Computed values

With PBEsol, we obtain for pyrochlore Y2Hf2O7 [Fd-3m, No. 227] a volume per atom of 12.8 Å³ per atom.

With PBEsol, we obtain for trigonal Al1 C2 Ta1 Ti2 [P3m1, No. 156] an elastic constant C33 of 315.0 GPa, an elastic constant C44 of 146.8 GPa, a Hill-averaged Poisson ratio of 0.203, a longitudinal sound velocity vl (polycrystalline) of 7.157 km s⁻¹, a polycrystalline shear wave velocity of 4.371 km s⁻¹ and a Debye temperature derived from elastic moduli of 616.7 K.

With DSH+SOC, we obtain for half-Heusler ZrCoBi (under uniaxial strain of +1% in the [110] direction) a computed min. direct gap of 1.426 eV.

Experimentally, unstrained SrCuO2 (Cmcm) has a highest zone-centre phonon of 580 cm⁻¹ (single crystal, polarized far-infrared reflectivity fit). With HSE06, we obtain for infinite-layer SrCuO2 (+2.25% [100] uniaxial strain, lateral dimensions fixed) (remark: without LO-TO splitting) an ω_max(Γ) of 503 1/cm.

Calculations on trigonal Al1 H6 Li1 Rb2 [P-3m1, No. 164] with PBEsol yield a directionally averaged hole effective mass (harmonic mean) of 0.897 m_e, an arithmetic mean of the Voigt and Reuss shear moduli of 13.48 GPa, a VRH-averaged elastic modulus E of 32.98 GPa, an elastic constant C11 of 42.68 GPa, an elastic constant C12 of 12.75 GPa and an elastic constant C13 of -0.74 GPa.

Calculations on cubic Ag1 Pd1 Sc2 [Fm-3m, No. 225] with TPSS yield a volume per atom of 18.8 Å³ per atom.

With PBEsol, we obtain for rhombohedral ordered Ga0.4Al0.6P [R3m, No. 160] a volume per atom of 20.3 Å³ per atom.

With PBEsol, we obtain for rhombohedral Ag2 Bi1 Cl6 K1 [R-3, No. 148] a bulk modulus K of 15 GPa.